DFT results

formula; space group; case; functional; remark; result; measured
Sr2Ac3N3H4; I4/mmm; -; r2SCAN, averaged at 300 K, over all directions; -; mean hole mass 0.79 mₑ; -
V2Mo6MnFe (11-20) surface; #160; -; r²SCAN; -; work function 4.58 eV; -
Cs2SeO3; #164; -; r²SCAN; -; "density 4.33 g/cm³; energy above competing phases -59 meV/atom; cohesive energy 3.65 eV/atom"; -
KMgBr3; #63; -; r2SCAN+rVV10; -; net magnetic moment 0.00 μB per atom; -
MgAlB4 (10-13) surface; #191; -; r²SCAN; -; work function 3.92 eV; -
HoHCl2; #194; -; HSE06; 4f levels left out; theoretical band gap 5.40 eV; -
InAl2Sb3; #44; -; DD-r2SCANH with spin-orbit coupling; -; excess of the least direct gap over the band gap by DD-r2SCANH 0.07 eV; -
KSiH3; #11; -; Boltzmann equation in r2SCAN; -; mean width of the phonons, as a share of their frequency, at 300 K by the Boltzmann equation in r2SCAN 14.25 %; -
ZnAl10O16; #160; -; r²SCAN; -; "shear modulus 115 GPa; Young's modulus 292 GPa"; -
RbKSnSi3As6; C2/c; temperature: 300; Boltzmann equation in r2SCAN; -; "mean lattice thermal conductivity at 300 K by the Boltzmann equation in r2SCAN 0.63 W/(m K); lattice thermal conductivity in its worst direction at 300 K by the Boltzmann equation in r2SCAN 0.25 W/(m K); ratio of the best direction's lattice thermal conductivity to the worst's at 300 K by the Boltzmann equation in r2SCAN 3.37; mean width of the phonons, as a share of their frequency, in r2SCAN at 300 K 5.8 %; share of the lattice thermal conductivity that is tunnelling between modes in r2SCAN at 300 K 32 %"; -
MnSiP5; Cm; -; r²SCAN; -; net magnetic moment 0.00 μB per atom; -
AlSi2As; #156; -; r²SCAN; -; "density 3.05 g/cm³; energy above competing phases 38 meV/atom; cohesive energy 4.22 eV/atom; states at Fermi level 0.07 per eV per atom"; -
V2O5; #12; temperature: 300; Boltzmann equation in r2SCAN+U+rVV10; -; "mean lattice thermal conductivity at 300 K by the Boltzmann equation in r2SCAN+U 7.30 W/(m K); lattice thermal conductivity in r2SCAN+U with dispersion forces at 300 K in the worst direction 3.93 W/(m K); ratio of the best direction's lattice thermal conductivity to the worst's at 300 K by the Boltzmann equation in r2SCAN+U 2.89; mean width of the phonons, as a share of their frequency, in r2SCAN+U with dispersion forces at 300 K 2.5 %; share of the lattice thermal conductivity that is tunnelling between modes at 300 K by the Boltzmann equation in r2SCAN+U 4.20 %"; V2O5 (Pmmn): thermal conductivity = 4.4 W/(m K) (298 K)
LuGaO3 (110) surface; #14; -; r²SCAN; -; surface energy 1.23 J/m²; -
V6GaSi; #200; -; GGA-PBEsol; -; "density 6.51 g/cm³; energy above competing phases 5 meV/atom; states at Fermi level 1.95 per eV per atom"; -
Nb3PoBr3Cl4; #156; -; r2SCAN, static, by perturbation theory; -; "largest static d for like polarisations 198.78 pm/V; powder-averaged static d 81.55 pm/V"; -
KTl2LaS3 (001) surface; #11; -; r2SCAN+rVV10; -; surface energy 0.18 J/m²; -
MnCoSi4 (110) surface; #12; NM calculation; r²SCAN; -; surface energy 1.70 J/m²; -
NaCoPtO4; #59; -; r²SCAN; -; net magnetic moment 0.00 μB per atom; -
Sr3Ta2O8; I41/a; -; r²SCAN; -; "density 6.64 g/cm³; energy above competing phases 66 meV/atom; cohesive energy 6.63 eV/atom"; -
YIrSe2S; #62; -; HSE06+D3; -; theoretical band gap 1.72 eV; -
Ga3B19N16; #164; -; r²SCAN; -; "density 2.75 g/cm³; energy above competing phases 67 meV/atom; cohesive energy 6.43 eV/atom; states at Fermi level 0.03 per eV per atom"; -
MnFeB4; #26; -; r²SCAN; -; "density 5.88 g/cm³; energy above competing phases 152 meV/atom; cohesive energy 5.57 eV/atom; states at Fermi level 0.39 per eV per atom"; -
MgO2; Pa-3; -; HSE06; -; theoretical least direct gap 6.48 eV; MgO2 (Pa-3): optical gap = 4.41 eV (nanostructure, UV-Vis absorption)